Compound & Symmetry & observed & Theory & Result \\
\hline
tetragonal Rb2CaEuSb2 & P-4m2, tetragonal & - & r2SCAN+rVV10 shifted to the HSE06 gap & calculated onset above band gap 0.08 eV; onset of direct absorption at 10 per μm 3.68 eV; direct absorption at 589 nm 3.5 per μm; efficiency of an ideal solar cell 0.5 μm thick by direct absorption 21.5 % \\
monoclinic RbAgScCl6 & C2, monoclinic & - & r2SCAN+rVV10 & field gradient Vzz (Sc) -1.87 ×10²¹ V/m²; field gradient's asymmetry (Sc) 0.74; quadrupole coupling size (Sc) 9.93 MHz; highest NQR line (Sc) 2.00 MHz \\
hexagonal calcium ruthenium trioxide & P6_322, hexagonal & - & r2SCAN & plasma frequency 2.55 eV; rms Fermi velocity 3.42 ×10⁵ m/s; resistivity times mean free path 29.1 ×10⁻¹⁶ Ω m²; lowest plasma frequency 0.15 eV; highest plasma frequency 4.40 eV; resistivity times mean free path along best axis 9.76 ×10⁻¹⁶ Ω m² \\
orthorhombic BaSrCu2O4 & Amm2, orthorhombic & - & r2SCAN shifted to the HSE06 gap & calculated onset above band gap 0.15 eV; onset of direct absorption at 10 per μm 3.29 eV; direct absorption at 589 nm 0.00 per μm; efficiency of an ideal solar cell 0.5 μm thick by direct absorption 2.4 % \\
monoclinic C10H4N4S4 & P2_1/c, monoclinic & optical gap = 2.61 eV (powder, diffuse reflectance) & HSE06 & calculated band gap 2.21 eV \\
CdAt2 & P-3m1 & - & r2SCAN+rVV10 shifted to the HSE06 gap & refractive index at long wavelengths 2.50; electronic permittivity 6.24; refractive index at 589 nm 2.75; birefringence at long wavelengths 0.020; birefringence at 589 nm 0.011; onset of direct absorption at 1 per μm 2.38 eV \\
NiRhF4 & P-1 & - & r2SCAN+U & Curie Weiss temperature -10 K \\
monoclinic LiLuW2O8 & P2/c, monoclinic & - & HSE06 & calculated band gap 5.11 eV \\